First-principles data

We ran r²SCAN on BaTeF (1 1 1) (P4/nmm) and found that its surface energy is 0.20 J/m². We ran optB86b-vdW on GeSe (Pmc21) (no spin) and found that its volume is 24.0 Å³ per atom. Experimentally, GeSe (Pnma) has a volume of 22.57 Å³/atom (diffraction). We ran PBEsol on the lithium scandium titanium boride Li₂ScTiB₆ (P6̄m2) and found that its logarithmic mean energy of the phonons that couple is 54.1 meV, its London penetration depth without defects is 63 nm, its coherence length without defects is 684 nm, its spread of the superconducting gap over the Fermi surface is 406 % and its product of λ and the phonons' mean square energy is 1619 meV². We ran r²SCAN on the cesium indium antimonide Cs₃InSb₂ (C2/m) and found that its net moment is 0.00 μB per atom. We ran optB86b-vdW on the platinum iridium selenide Pt₂IrSe₄ (R3̄m) and found that its density is 10.75 g/cm³, its energy above competing phases is 65 meV/atom and its states at Fermi level is 0.60 per eV per atom. When a (1 0 0)-oriented surface of tungsten nitride WN₂ (Fd3̄m) is calculated with r²SCAN, the ionization potential is 6.18 eV. When Ag₂HgSnTe₃S (Cm) is calculated with r²SCAN+rVV10, the volume is 30.6 Å³ per atom. We ran r²SCAN on Hf3O2 (R-3c) and found that its net moment is 0.00 μB per atom. We ran r²SCAN on Zr2O (P-31m) and found that its shear modulus is 95 GPa and its Young's modulus is 240 GPa. We ran r²SCAN on intermetallic YMg₉ (P6̄m2) and found that its energy above competing phases is 67 meV/atom. When In₄TeSe₂ (Pnnm) is calculated with r²SCAN+rVV10, the density is 6.08 g/cm³, the energy above competing phases is 19 meV/atom and the cohesive energy is 3.12 eV/atom. We ran r²SCAN on intermetallic Ca₉Pd (P6₃/mcm) (wavelength: 633, thickness: 10) and found that its contrast of the reflectance between polarisations at 633 nm is 6 points, its mean absorption of a small sphere in water from 400 to 700 nm is 79.9 μm² per μm³, its mean absorption of a small sphere in water from 700 to 1350 nm is 5.8 μm² per μm³ and its mean ε2 of the transitions between bands from 800 to 2500 nm is 27.7. We ran r²SCAN on intermetallic Sc₃HfIr₈Al₄ (Pm3̄m) and found that its bulk modulus is 217 GPa. We ran r²SCAN+U on Rb2FeTiO4 (I-4) and found that its shear modulus is 24 GPa and its Young's modulus is 64 GPa. When the tantalum oxide Ta₂O₅ (C2) is calculated with r²SCAN+rVV10, the net moment is 0.00 μB per atom. When the potassium titanium tantalum oxide KTiTaO₅ (Pnma) (temperature: 300, bands: hse06, carriers: holes, doping: 19) is calculated with strained cells' levels (r²SCAN, without spin-orbit coupling), the holes' deformation potential is 1.6 eV. We ran r²SCAN on the lithium palladium hydride LiPdH (P4/mmm) and found that its bulk modulus is 89 GPa. We ran r²SCAN on CsRb₂Hf₃Ge₃TaO₁₆ (0 0 1) (Cm) and found that its surface energy is 0.66 J/m². When ordered Hg₀.₂₅Zn₀.₇₅Te (1 0 0) (Pmn2₁) is calculated with r²SCAN+rVV10, the surface energy is 0.34 J/m². When HgZn2PdO4 (P2/m) is calculated with r²SCAN, the volume is 16.0 Å³ per atom. When K₂Ge₂O₃ (R3̄m) (carriers: both) is calculated with PBEsol, with HSE06's band energies, the electron mobility from full matrix elements, along the best axis is 79 cm²/(V s), the electron mobility in the basal plane, where the crystal is tetragonal, trigonal or hexagonal is 79 cm²/(V s), the electron mobility along c, where the crystal is tetragonal, trigonal or hexagonal is 50 cm²/(V s), the weighted electron mobility, the mobility times the density-of-states mass to the power 3/2 is 23 cm²/(V s), the momentum relaxation time of electrons is 21 fs and the size of the Seebeck coefficient with 10¹⁸ electrons per cm³, by that model is 380 μV/K. When FePt₂SbO₈ (Imm2) is calculated with HSE06, the free path beyond which half of the heat is carried at 300 K by the Boltzmann equation in HSE06 is 100.4 nm and the share of the heat-carrying phonons' scattering that is by four-phonon collisions at 300 K by the Boltzmann equation in HSE06 is 4.9 %. When the calcium yttrium telluride CaYTe₂ (P4/mmm) is calculated with r²SCAN, the density is 5.24 g/cm³, the energy above competing phases is 35 meV/atom, the cohesive energy is 4.39 eV/atom and the states at Fermi level is 0.34 per eV per atom. We ran r²SCAN+rVV10 on Ge4Te5 (P-3m1) (no spin) and found that its energy of formation is -0.03 eV per atom.